Computed values

Al$_3$GaP$_4$ (P$\bar{4}$3m, No. 215), -1.6% biaxial strain in the (111) plane
functional: r2SCAN+D4
conduction-band effective mass: 0.41 m₀

GeHf$_3$O$_8$ (C2, No. 5)
functional: PBEsol
cell volume per atom: 27.5 Å³ per atom

Sr$_2$HfTiO$_6$ (P4/m, No. 83), -0.5% uniaxial strain along [001]
functional: SevenNet-0 (machine-learned potential)
cell volume per atom: 13.1 Å³ per atom

KMo$_3$S$_3$ (P6$_3$/m, No. 176)
functional: PBEsol
cell volume per atom: 20.8 Å³ per atom

Sr2TiSnO6 (P4/mmm)
functional: PBEsol
cell volume per atom: 12.6 Å³ per atom

Heusler FeCo$_2$In
functional: PBEsol
a-axis lattice constant: 5.883 Å
density ρ: 9.414 g/cm^3
average nearest-neighbor distance: 2.547 Å
d$_{min}$(In–first shell): 2.547 Å
longest In–neighbour distance in the first coordination sphere: 2.547 Å
observed: a = 5.716 Å (diffraction)

TlGaSeTe (P4mm, No. 99), at 4 GPa
functional: PET-OMAD-S (machine-learned potential)
cell volume per atom: 22.8 Å³ per atom

Sr$_2$RuO$_2$S$_2$ (Imm2, No. 44), +1.5% uniaxial strain along [001]
functional: PBE
electronic DOS in a window of about ±0.2 eV centered on the Fermi energy: 0.433 states/eV per atom
total energy per atom referenced to zero strain: 1.494 meV/atom
uniaxial tensile stress (negative in compression): 1.685 GPa

Hf$_2$ZrTiO$_8$ (P$\bar{4}$2m, No. 111)
functional: PBE
ΔE$_f$: -3.34 eV/atom

Ga$_3$AlN$_4$ (Cm, No. 8), +3% biaxial strain in the (100) plane
functional: PET-MAD-S 1.6 (machine-learned potential)
cell volume per atom: 11.6 Å³ per atom

CoNi$_2$Si$_6$ (P$\bar{3}$m1, No. 164), +1.5% biaxial strain in the (0001) plane, other dimensions held
functional: PBE
electronic DOS in a window of about ±0.2 eV centered on the Fermi energy: 0.216 states/eV per atom
total energy per atom referenced to zero strain: 6.695 meV/atom
mean biaxial stress (tension positive): 5.260 GPa

CHfSiO$_6$ (P1, No. 1), +2% biaxial strain in the (100) plane
functional: HSE06@PBE
calculated E$_g$ (direct): 6.685 eV

rhombohedral Li2K2AsBr (R3m)
functional: r2SCAN
cell volume per atom: 33.6 Å³ per atom

In$_3$GaTeSe$_3$ (P3m1, No. 156), -2% uniaxial strain along [0001]
functional: HSE06@PBE
calculated band-gap energy: 0.79 eV

Ge$_2$InSbTe$_5$ (P$\bar{3}$m1, No. 164)
functional: SevenNet-l3i5 (machine-learned potential)
remark: doubtful: it includes the strain energy of another functional's geometry
ΔE$_f$: -0.15 eV/atom

manganese disulfide (Pnnm, No. 58)
functional: PBE
remark: doubtful
electronic DOS in a window of about ±0.2 eV centered on the Fermi energy: 0.237 states/eV per atom